Calculated properties

With r²SCAN+D3(BJ), we obtain for Mg2GeO4 in Imma (in the Mg2SiO4 lattice) a calculated bandgap of 4.23 eV. Measurements on Mg2GeO4 (spinel, Fd-3m) find an optical gap of 5.1 eV (film, spectroscopic ellipsometry).
Calculations on LiO2Cl in Cmcm with HSE06+D3 yield a calculated bandgap of 4.74 eV.
Calculations on intermetallic MoNi in P4/nmm with HISS yield a calculated bandgap of 0.00 eV.
Calculations on yttrium rhodium platinum boride (YRh2PtB) in P4/mmm (in the LaRh2PtB lattice) with HSE06 yield a calculated bandgap of 0.00 eV.
With HSE06, we obtain for cubic Mg2Si (-3.6% axial strain along [001] at fixed cross-section) a calculated bandgap of 0.31 eV. In experiments on unstrained Mg2Si (antifluorite, Fm-3m), the band gap is 0.77 eV (0 K).
With vdW-DF2, we obtain for wurtzite InAs in P63mc a calculated bandgap of 0.00 eV. Experiment gives InAs (wurtzite, P63mc) a band gap of 0.44 eV (nanostructure, 300 K, polarized photocurrent spectroscopy).
With HISS, we obtain for intermetallic W3Fe in Cmmm a calculated bandgap of 0.00 eV.
Calculations on aluminum sulfide (AlS) in P63/mmc (at 3 GPa) with optPBE-vdW yield a calculated bandgap of 1.43 eV.
With LDA, we obtain for intermetallic HfIn2 in P4/mmm a calculated bandgap of 0.00 eV.
Calculations on molybdenum nitride (MoN2) in P63/mmc (+2.4% strain applied along the [11-20] axis) with HSE06 yield a calculated bandgap of 1.44 eV.
Calculations on Al2BaSe2Te2 in Cccm (-1% strain applied along the [100] axis) with HSE06 yield a calculated bandgap of 2.93 eV.
With r²SCAN, we obtain for intermetallic Hf2RhCu3 in P4mm (at 8 GPa) a calculated bandgap of 0.00 eV.